At the PBE+D3(BJ) level, an In-for-Mo substitution in MoWS₄ in P6̄m2 (under -3% of biaxial strain in the (0001) plane, 1 in 4) shows a lattice constant a of 3.056 Å, a lattice constant c of 12.30 Å, a mean distance from the doped site to its 6 nearest neighbours of 2.536 Å and a change in volume per atom of 0.657 %.
According to r2SCAN+rVV10, a sheet of Tl2O in R-3m (4 layers) (remark: doubtful) has a hole mass (harmonic mean over directions) of 2.986 m_e.
According to PET-OMat-S+D3(BJ) (machine-learned potential), CdZnCl4 in C2/m has a shear modulus (Hill average) of 10.13 GPa and a Young's modulus (Hill average) of 26.38 GPa.
At the optB86b-vdW level, the (001) surface of rock-salt ZrN in Fm-3m (6.8 Å film) shows a work function of 2.54 eV. Experiment gives ZrN (Fm-3m) a work function of 3.9 eV.
According to PET-MAD-S 1.6 (machine-learned potential), a Te-for-S substitution in ZnCdSSe in P3m1 (1 in 9) has a substitution energy of 0.53 eV.
According to DFT (PBE), a (100) film of IrO2 (about 11 Å thick, with S for the outermost O) has a work function of 5.35 eV.
At the PBE+D3(BJ) level, an ultrathin sheet of romarchite (SnO) (2 layers) shows a cleavage energy of 0.58 J/m².
At the DFT (PBEsol) level, N substituting for O (site 2 of 4) in MgCdS2O8 in Amm2 (6.25% N) shows a net spin moment of the cell of 1 μB and a largest spin moment on one atom of 0.496 μB.
According to DFT (r2SCAN), the (101̄0) surface of ReNbSi in P6̄2m (11.9 Å film) (remark: doubtful: it includes the strain energy of another functional's geometry) has a surface energy of 2.68 J/m².
According to DFT (PBEsol), the (110) surface of beta-CoGa (16.3 Å film) (remark: doubtful: it includes the strain energy of another functional's geometry) has a surface energy of 1.75 J/m².
At the DFT (PBE) level, a neutral Ag antisite on the Mg site in AlAg₂Mg in Fm3̄m (32-atom cell) shows a mean outward shift of the defect site's first shell of neighbours of 0.025 Å and a largest shift of a host atom of 0.025 Å.
At the DFT (PBE) level, a S-for-N substitution (site 2 of 2) in β-Si₃N₄ in P6₃/m (1 in 16) shows a lattice constant a of 7.780 Å, a lattice constant c of 2.978 Å, a mean distance from the doped site to its 3 nearest neighbours of 2.146 Å and a change in volume per atom of 4.989 %.
At the DFT-LDA level, ThCr2Si2-type Co₂LaP₂ in I4/mmm shows a density of states within about 0.4 eV of the Fermi level of 0.797 states/eV per atom.
According to PBEsol+D3(BJ), a C-for-N substitution in Al₃GaN₄ in P4̄3m (1 in 16) has a net spin moment of the cell of 1 μB and a largest spin moment on one atom of 0.160 μB.
According to MACE-MPA-0 (machine-learned potential), WSiC₂ in Pmn2₁ has a bulk modulus of 182 GPa.
At the r2SCAN+rVV10 level, the (112̄0) surface of AlBN₂ in P3m1 (8.6 Å film) (remark: doubtful: it includes the strain energy of another functional's geometry) shows a surface energy of 1.33 J/m².
At the DFT (PBEsol) level, PtSnS in P213 shows a lattice constant a of 6.110 Å.
At the HSE06@PBE level, the (101̄0) surface of wurtzite InP (10.8 Å film) shows an ionization potential of 5.53 eV. Experiment gives InP (phase not stated) an ionisation energy of 5.69 eV (photothreshold).
At the LAK level, Be₃SrO₄ in P6̄2c shows a calculated widest gap near the Fermi level of 4.613 eV and a calculated gap between filled and empty levels of 4.613 eV.
At the DFT (PBEsol) level, the (112̄0) surface of InTi in P6̄m2 (4.6 Å film) shows a calculated band gap of 0.00 eV.
According to HSE06@PBE, the (010) surface of α-PbF₂ in Pnma (7.7 Å film) has an electron affinity of 1.89 eV.
According to DFT (r2SCAN), hcp Mg has a volume of 22.6 Å³ per atom. Experimentally, it has a volume of 23.79 Å³/atom (diffraction).
According to DFT-LDA, Zr₄PbCaBa₂O₁₂ in I4/mmm has a density of 6.468 g/cm³, a mean distance to the nearest neighbour of 2.213 Å, a lattice constant a of 5.810 Å, a lattice constant c of 16.41 Å, a mean distance from Pb to its 12 nearest neighbours of 2.892 Å and a mean distance from Ca to its 12 nearest neighbours of 2.868 Å.
According to DFT (PBEsol), a neutral Se-on-S antisite (site 2 of 3) in Pb6S5Se in P-3m1 (36-atom cell) has a mean outward shift of the defect site's first shell of neighbours of 0.060 Å and a largest shift of a host atom of 0.060 Å.
According to SCAN, Tl2TiF6 in P-3m1 has a calculated band gap of 4.09 eV.
At the Stillinger-Weber (force field) level, HgCd₃Se₄ in Pm shows a volume of 27.8 Å³ per atom.
At the revPBE+D3 level, the (11-20) surface of InAlAsSb in R3m (8.6 Å film) shows an electron affinity of 3.72 eV.
At the DFT (r2SCAN) level, the (100) surface of Ru₂ThGe₂ in I4/mmm (6.4 Å film) shows a density of states within about 0.2 eV of the Fermi level of 0.774 states/eV per atom.
According to DFT (r2SCAN), Sn₃SiO₈ in Pmmm (remark: doubtful: it includes the strain energy of another functional's geometry) has an energy of formation of -1.99 eV per atom.
According to hybrid DFT (HSE06), an ultrathin sheet of P-WCu₂S₄ (2 layers) has an electron affinity of 4.04 eV.
At the DFT (PBEsol) level, a neutral Ga vacancy (site 1 of 5) in Ga5P3As2 in Cm (30-atom cell) shows a mean outward shift of the defect site's first shell of neighbours of -0.314 Å and a largest shift of a host atom of 0.325 Å.
At the DFT (PBEsol) level, a Sn-for-Cr substitution in CrCuO₂ in C2/m (1 in 8) shows a lattice constant a of 5.044 Å, a lattice constant b of 3.000 Å, a lattice constant c of 5.996 Å, a mean distance from the doped site to its 6 nearest neighbours of 2.091 Å and a change in volume per atom of 4.024 %.